Simulation summary

Compound & Space group & Case & Functional & Remark & Theoretical E$_g$ [eV] & measured \\
\hline
Pb$_2$GeSe$_3$ & P3m1 & ordered, space group P3m1, 33% unlike pairs & HSEsol & doubtful: the cells may differ in a second way, such as a distortion that only some of them made, so their differences needn't come from the stated change & 0.40 & - \\
TaVNb$_2$O$_{10}$ & P1 & biaxially strained by -3% in the (010) plane & PBE & - & 1.57 & - \\
MnCoPd$_2$ & Pmmm & uniaxial [001] strain of -0.5% & AM05 & - & 0.00 & - \\
HgClI & P-4m2 & - & GW (G0W0 from PBE) & - & 1.51 & - \\
Pb$_6$S$_3$SeTe$_2$ & C2/m & biaxially strained by -0.5% in the (100) plane & LDA & doubtful: the gap is so narrow that the bands may be crossed or inverted & 0.11 & - \\
2H-SiC & P63mc & +1% uniaxial strain along [0001], other dimensions held & GW (G0W0 from PBE) & - & 3.06 & unstrained SiC (2H, P63mc): band gap 3.3 eV (298 K, indirect, approximate) \\
CuInPI & I212121 & - & HSE06 & doubtful: the step to a band edge, which was taken from another method's bands, may not hold here & 1.06 & - \\
TaNb$_2$P$_3$ & Cm & ordered, space group Cm, 42% unlike pairs & PBEsol & - & 0.00 & - \\
In$_4$AsP$_3$ & P-43m & - & PBE & - & 0.17 & - \\
KRbGe2O3 & R-3m & - & HSE06@PBE & - & 1.96 & - \\
CuAu-ordered InGaP$_2$ & P-4m2 & biaxially strained by -2% in the (001) plane & GW (G0W0 from PBE) & - & 1.44 & unstrained Ga0.5In0.5P (alloy, F-43m): band gap 1.9 eV (298 K, direct, disordered, lattice-matched to GaAs, spectroscopic ellipsometry) \\
scheelite-type calcium molybdate & I4$_1$/a & biaxially strained by -1.5% in the (001) plane & HSE06@PBE & - & 5.27 & unstrained CaMoO4 (tetragonal scheelite, I41/a): band gap 3.79 eV (powder, UV-vis diffuse reflectance) \\
GeC2O6 & C222 & - & PW91 & - & 4.35 & - \\
Fe2S3 & R-3c & +1.6% biaxial strain in the (0001) plane & PBE & - & 0.00 & - \\
LaSc$_2$S$_4$Br & P4/mmm & +4.5% shear deformation between [001] and [100] & PBE & - & 0.76 & - \\
SnSi$_4$ & R3m & biaxially strained by +2.4% in the (0001) plane & optB86b-vdW & doubtful: the gap is so narrow that the bands may be crossed or inverted & 0.09 & - \\